{"formula": "TaRuNiAl", "sg": "P4mm", "xc": "PET-OMat-S (machine-learned potential)", "mean atomic volume [Å³ per atom]": 14.2}
{"formula": "Hf3Ge2", "sg": "P4/mbm", "case": "+3.6% [110] uniaxial strain", "xc": "r²SCAN", "density of electronic states g(E) within roughly 0.2 eV on either side of the Fermi level [states/eV per atom]": 0.608, "strain energy Es [meV per atom]": 14.25, "uniaxial stress σ (positive in tension) [GPa]": 6.483}
{"formula": "CdHgTe2", "sg": "P3m1", "xc": "PBEsol+D3(BJ)", "mean atomic volume [Å³ per atom]": 33.5}
{"formula": "RbAu", "sg": "Pm-3m", "xc": "r²SCAN", "mean atomic volume [Å³ per atom]": 34.4, "measured": "volume = 34.41 Å³/atom (293 K, diffraction)"}
{"formula": "GeSi5N8", "sg": "Pm", "case": "-2.4% (100) biaxial strain", "xc": "PET-MAD-S 1.6 (machine-learned potential)", "strain energy Es [meV per atom]": 17.98, "average in-plane normal stress (+ tensile, − compressive) [GPa]": -11.62}
{"formula": "Ge-I", "xc": "LDA", "incompressibility [GPa]": 72, "measured": "bulk modulus = 77 GPa (diamond structure, single crystal)"}
{"formula": "KNbO3", "sg": "R-3", "xc": "PBEsol", "mass density [g/cm^3]": 3.983, "average nearest-neighbor distance ⟨dNN⟩ [Å]": 2.055, "lattice constant a [Å]": 5.438, "c [Å]": 17.58, "shortest interatomic distance involving Nb [Å]": 1.910, "measured": "KNbO3 (Amm2): density = 4.59 g/cm³ (298 K)"}
{"formula": "CoNi3Si8", "sg": "P4/mmm", "case": "-1% biaxial strain in the (001) plane", "xc": "PBE", "relative change in the (001) interplanar spacing [%]": 1.343}
{"formula": "ZrTi7N4", "sg": "Amm2", "case": "-3% uniaxial deformation along [001], cell otherwise fixed", "xc": "PBE", "density of electronic states g(E) within roughly 0.4 eV on either side of the Fermi level [states/eV per atom]": 0.520, "strain energy Es [meV per atom]": 15.21, "uniaxial stress σ (positive in tension) [GPa]": -13.15}
{"formula": "CaMgFeH6", "sg": "F-43m", "xc": "SevenNet-0 (machine-learned potential)", "remark": "without LO-TO splitting", "top zone-centre optical mode [cm⁻¹]": 2029}
{"formula": "Bi2TeSe", "sg": "P3m1", "xc": "GFN1-xTB (tight binding)", "lowest ω_opt(Γ) (< 0 if imaginary) [cm⁻¹]": 11.82}
{"formula": "Cs2PbO3", "sg": "Cmc21", "xc": "PBEsol", "maximum first-shell Cs–neighbour separation r_max [Å]": 3.251}
{"formula": "Pb2TiRuO6", "sg": "Pmm2", "xc": "MACE-MPA-0 (machine-learned potential)", "mean atomic volume [Å³ per atom]": 12.8}
{"formula": "tetragonal BaTiO3", "sg": "P4mm", "case": "-1% (001) biaxial strain", "xc": "PW91", "strain energy Es [meV per atom]": 2.159, "average in-plane normal stress (+ tensile, − compressive) [GPa]": -2.680}
{"formula": "WC-type VN", "xc": "PW91", "mean atomic volume [Å³ per atom]": 8.6, "measured": "VN (Fm-3m): volume = 8.82 Å³/atom (293 K, diffraction)"}
{"formula": "SrLaGaO4", "sg": "I4mm", "xc": "MACE-MPA-0 (machine-learned potential)", "lowest ω_opt(Γ) (< 0 if imaginary) [cm⁻¹]": 73.82}
{"formula": "A15 Nb3Al", "case": "-3% (001) biaxial strain, out-of-plane dimension fixed", "xc": "RPBE", "density of electronic states g(E) within roughly 0.2 eV on either side of the Fermi level [states/eV per atom]": 1.196}
{"formula": "SrScB4C4", "sg": "P4/m", "xc": "PBE", "density of electronic states g(E) within roughly 0.2 eV on either side of the Fermi level [states/eV per atom]": 0.115}
{"formula": "HfZrSe4", "sg": "P-3m1", "case": "+1.5% (0001) biaxial strain", "xc": "HSE06@PBE", "theoretical lowest direct bandgap [eV]": 1.890}
{"formula": "Mg2CdZnO4", "sg": "P3m1", "case": "[1-100]–[0001] shear strain: +4.5%", "xc": "PBEsol", "average nearest-neighbor distance ⟨dNN⟩ [Å]": 1.992, "smallest first-neighbour distance of magnesium [Å]": 1.963, "maximum first-shell Mg–neighbour separation r_max [Å]": 2.001}
{"formula": "C15 CaAl2", "sg": "Fd-3m", "xc": "PBEsol", "mean atomic volume [Å³ per atom]": 20.9, "measured": "volume = 21.49 Å³/atom (diffraction)"}
{"formula": "Sn2O3", "sg": "P21/c", "xc": "HSE06@PBE", "theoretical band gap [eV]": 1.98}
{"formula": "Mo4HgPb", "sg": "C2/m", "case": "pressurized to 6 GPa", "xc": "PBEsol", "lattice constant a [Å]": 9.854, "b-axis lattice constant [Å]": 3.295, "c [Å]": 6.554, "mass density [g/cm^3]": 13.10, "average nearest-neighbor distance ⟨dNN⟩ [Å]": 2.713, "smallest first-neighbour distance of mercury [Å]": 2.870}
{"formula": "V2H", "sg": "I41/amd", "case": "-2% (001) biaxial strain", "xc": "PBEsol", "mean atomic volume [Å³ per atom]": 9.0}